When KNaVMoO6 (P4/nmm) is calculated with r²SCAN, the shear modulus is 81 GPa and the Young's modulus is 198 GPa.

When Co2CrSi (Fm-3m) is calculated with PBEsol+DMFT at 600 K with a fixed double counting, the magnetic ions' share of the states at the poorer edge of the gap by DMFT, taken as 0 if there is no gap or a wide band sets it is 0.00 %.

When CsMnTe₂ (#119) is calculated with r²SCAN, the bulk modulus is 22 GPa.

When the (010) facet of Al₂Mn₂O₇ (#2) is calculated with r²SCAN, the surface energy is 1.55 J/m².

We ran r²SCAN+rVV10 on ordered ScSn₀.₅Si₀.₅Se₃ (#193) and found that its density is 4.44 g/cm³, its energy above competing phases is 135 meV/atom and its cohesive energy is 4.39 eV/atom.

When Cu₃Ga₂Sb₃ (#1) is calculated with r²SCAN+rVV10, the net magnetic moment is 0.00 μB per atom.

When Sr4CoFeN4 (P21/m) is calculated with r²SCAN (remark: the magnetic order is undecided), the net magnetic moment is 0.07 μB per atom.

When Cu₂O₇V₂ (#2) is calculated with r²SCAN+U, the formation energy is -1.78 eV per atom.

We ran r²SCAN on Ca2Pd2O5 (P42/m) and found that its volume is 12.9 Å³ per atom.

When As₂FeO₄ (#135) is calculated with r²SCAN+U+rVV10, the formation energy is -1.41 eV per atom.

We ran HSE on B6O (R-3m) and found that its computed least direct gap is 2.80 eV.

We ran r²SCAN on LiGaO2 (Pna21) and found that its bulk modulus is 95 GPa.

When Ag₃Ge₅P₆ (#217) is calculated with r²SCAN, the volume is 19.9 Å³ per atom. In the lab, it shows a volume of 19.64 Å³/atom (diffraction).

We ran r²SCAN on BaBe₅P₄ (#82) and found that its net magnetic moment is 0.00 μB per atom.

We ran r²SCAN on GeO₆Ru₂ (#14) and found that its volume is 10.1 Å³ per atom.

We ran r²SCAN on Ge₃InN₅ (#187) and found that its density is 6.42 g/cm³, its energy above competing phases is 277 meV/atom, its cohesive energy is 4.09 eV/atom and its states at Fermi level is 0.01 per eV per atom.